Compound	Space group	Case	Theory	Remark	Result	experiment
Cs2TiSe3	Cmcm	-2% biaxial strain in the (010) plane	HSE06	-	calculated band gap 1.65 eV	-
CuScS₂	R3̄m, rhombohedral	-	r2SCAN+D3(BJ)	-	mean electronic relative permittivity 6.644; long-wavelength refractive index (mean over directions) 2.578; birefringence (extraordinary less ordinary index) 0.139	-
Sr₃STe₂	C2/m, monoclinic	-	PBEsol	-	volume 32.6 Å³/atom	-
MgCuN	P42/mmc	-	HLE17	-	calculated smallest direct gap 1.008 eV	-
PtBaCs₂O₄	I4̄m2, tetragonal	-	OFR2	-	energy of formation -1.42 eV/atom	-
VBa₂O₄	I4/mmm, tetragonal	+3% (100) biaxial strain	optB86b-vdW+U	-	calculated band gap 1.06 eV	-
WZ InP	-	-1.5% (101̄0) biaxial strain	r2SCAN	-	volume 25.3 Å³/atom	unstrained InP (F-43m): volume 25.27 Å³/atom (diffraction)
CdSe	P3121	-	HSE06	doubtful; without LO-TO splitting	top optical phonon 195 cm-1	-
ZnPb₃S₄	Amm2, orthorhombic	-	r2SCAN	-	hole mass (harmonic mean over directions) 0.293 m_e	-
In₄Ba₃O₉	R32, rhombohedral	-	PBEsol	-	bulk modulus 116 GPa	-
HgTeSeS	C2/m, monoclinic	-	HSE06+D3	-	volume 26.7 Å³/atom	-
Cu₂ZrSc₃	P4/mmm, tetragonal	-	PBEsol	-	lowest optical phonon at the zone centre (negative if imaginary) 93.55 cm⁻¹	-
SnCu₄Zr	F4̄3m, cubic	-	r2SCAN	-	lowest optical phonon at the zone centre (negative if imaginary) 84.15 cm⁻¹	-
Ag2CuIn	I4/mmm	on the lattice of Pd2CuIn	r2SCAN	without LO-TO splitting	top optical phonon 214 cm-1	-
Al₂Cu₂SeS₃	C2, monoclinic	+2% strain along [010], no Poisson relaxation	PET-OMAD-S (machine-learned potential)	-	energy relative to the unstrained cell 2.443 meV/atom; uniaxial stress, positive in tension 2.078 GPa	-
NaLaPbSeTe₂	Cmcm, orthorhombic	-	HSE06	-	calculated smallest direct gap 1.986 eV	-
Sr₃Ba₃As₂PBr₃	Cm, monoclinic	+3.6% (010) biaxial strain	HSE06	-	calculated smallest direct gap 2.034 eV	-
Al₂PtCu	Cmmm, orthorhombic	-	r2SCAN+SOC	-	density of states within about 0.2 eV of the Fermi level 0.241 states/eV per atom	-
ScRbSbH	P3m1, trigonal	-	r2SCAN	-	lowest optical phonon at the zone centre (negative if imaginary) 60.82 cm⁻¹; mean electronic relative permittivity 5.475; long-wavelength refractive index (mean over directions) 2.340; birefringence (extraordinary less ordinary index) -0.534	-
AcRhH6	R-3m	-	PBEsol+SOC	-	mean electron mass 0.48 m_e	-
beta′-MoO₃	P2₁/c, monoclinic	applied [010]–[001] shear of +4.5%	PBEsol	-	lowest optical phonon at the zone centre (negative if imaginary) 28.44 cm⁻¹; mean electronic relative permittivity 6.164; long-wavelength refractive index (mean over directions) 2.483	unstrained MoO3 (Pnma): electronic permittivity 5.31, refractive index 2.3
Al₂CuTi	P4/mmm, tetragonal	-	r2SCAN	-	elastic constant C13 88.46 GPa; elastic constant C33 195.6 GPa; elastic constant C44 105.3 GPa; Poisson's ratio (Hill average) 0.230; longitudinal speed of sound in a polycrystal 7.077 km/s; transverse speed of sound in a polycrystal 4.191 km/s	-
Hg₃Cd₄S₆Se	R3m, rhombohedral	P = 1 GPa	HSE06	-	volume 25.7 Å³/atom	-
B2 AlCo	Pm3̄m, cubic	+2% (111) biaxial strain	MACE-MPA-0 (machine-learned potential)	-	lowest optical phonon at the zone centre (negative if imaginary) 253.8 cm⁻¹	-
LaCN₂F	Cmcm, orthorhombic	-	r2SCAN	-	mean electronic relative permittivity 4.036; long-wavelength refractive index (mean over directions) 2.009	-
Cr3Si-type PtV₃	-	+1.5% strain along [110], no Poisson relaxation	PBEsol	without LO-TO splitting	top optical phonon 285 cm-1	-
Sr4Ir2Pt2CN3	Fmmm	-	PBEsol	-	calculated band gap 0.00 eV	-
VFeF₆	Fm3̄m, cubic	-	PBEsol	not the ground state	calculated band gap 0.00 eV	-
Ga₂InNSb₂	Cm, monoclinic	-	PET-OMat-S (machine-learned potential)	without LO-TO splitting	top optical phonon 518 cm-1	-
RhTi₃	Fm3̄m, cubic	-	vdW-DF-cx	not the ground state	lowest optical phonon at the zone centre (negative if imaginary) 189.5 cm⁻¹	-
TaRuCoAl	P4mm	-	LDA	-	volume 13.4 Å³/atom	-
MoV₄C₄	I4/m, tetragonal	-	PBEsol	-	density of states within about 0.2 eV of the Fermi level 0.475 states/eV per atom; shear modulus (Hill average) 184.4 GPa; Young's modulus (Hill average) 452.0 GPa; elastic constant C11 546.8 GPa; elastic constant C12 116.2 GPa; elastic constant C13 131.8 GPa	-